DFT results

| formula | space group | case | method | computed bandgap energy [eV] | observed |
|---|---|---|---|---|---|
| AlYN₂ | P3m1 | under biaxial strain of -3% in the (0001) plane | PBEsol | 1.72 | - |
| AlB2N3 | I-4m2 | +1% biaxial strain in the (100) plane, other dimensions held | PBEsol+D3(BJ) | 2.93 | - |
| 3R-CaSi₂ | R3̄m | -2.4% axial strain in the [11̄00] direction | LDA | 0.00 | unstrained CaSi2 (3-layer polytype, R-3m): band gap = 0 eV (metallic, no gap) |
| GeSiC₂ | P4̄m2 | - | GW (G₀W₀@PBE) | 2.21 | - |
| PbNa₂O₂ | I4/mmm | - | PBEsol | 0.00 | - |
| Mg2Si | Fm-3m | +3% uniaxial strain along [001] | HSE03 | 0.37 | unstrained Mg2Si (Fm-3m): band gap = 0.78 eV (optical indirect gap) |
| zinc-blende BeSe | - | pressure: 4 GPa | HSE06+D3(BJ) | 3.36 | BeSe (adamantine, F-43m) at ambient pressure: band gap = 4.3 eV (300 K) |
| AuBaP | P6₃/mmc | - | HSE06 | 0.00 | - |
| rutile SnO₂ | - | +3% biaxial strain in (001), no Poisson relaxation | revPBE+D3(BJ) | 0.00 | unstrained SnO2 (P42/mnm): band gap = 3.5 eV (approximate) |
| hexagonal diamond Si | P63/mmc | +1.5% shear strain between [1-100] and [11-20] | RPBE | 0.39 | unstrained Si (4-layer polytype, P63/mmc): band gap = 1.2 eV (optical transmission) |
| LiRbSe | P4/nmm | lattice parameters set to RbLiS values | PBEsol0 | 4.52 | - |
| w-BN | - | - | HSE06@PBE | 6.59 | BN (hexagonal, P63/mmc): band gap = 6.4 eV (approximate) |
| AlIn₂N₃ | I4̄m2 | - | optB86b-vdW | 0.47 | - |
| HfSiC₂ | R3m | +1% biaxial strain in (0001), no Poisson relaxation | GLLB-SC | 2.42 | - |
| K₂S | Fm3̄m | - | HSE06@PBE | 3.40 | - |
| BeSO₄ | I4̄ | - | GW (G₀W₀@PBE) | 10.27 | - |
| LiC | Immm | under biaxial strain of +1.6% in the (001) plane | PBEsol | 3.27 | - |
| Ga2AlNAs2 | I-4m2 | - | PBE+D4 | 0.00 | - |
| Mg4Rh3Au | Im-3m | - | r2SCAN | 0.00 | - |
| GeSi₇ | P4̄m2 | - | PBE0@PBE | 1.66 | - |
| AlB2-type MgB₂ | P6/mmm | -1% axial strain in the [112̄0] direction | RPBE | 0.00 | unstrained MgB2 (P6/mmm): band gap = 0 eV (a metal, no gap) |
| cubic Rb₂Te | - | - | GW (G₀W₀@LDA) | 3.21 | Rb2Te (phase not stated): band gap = 3.3 eV |
| InB3N4 | P-43m | +1.5% biaxial strain in the (001) plane | PBE | 3.12 | - |
| ZrSiC2 | R3m | at 10 GPa | PBE0@PBE | 2.38 | - |